First-principles data

At the TPSS level, AgIr (P4/mmm) (superlattice with 1/1 periodicity) shows an orientationally averaged unscreened plasma frequency of 7.122 eV, an ab-plane unscreened plasma frequency of 8.119 eV, an ωp ∥ c of 4.506 eV, a ⟨ρλ⟩ (orientational average) of 5.072 10⁻¹⁶ Ω m², a basal-plane ρλ of 4.014 10⁻¹⁶ Ω m² and a ρ0λ along c of 10.74 10⁻¹⁶ Ω m².

At the DFT-PBE level, Pb (Fm-3m) shows an orientationally averaged unscreened plasma frequency of 9.429 eV and a ⟨ρλ⟩ (orientational average) of 8.038 10⁻¹⁶ Ω m². Experimentally, Pb (Fm-3m) has a plasma energy of 7.36 eV (from a Drude fit to permittivity).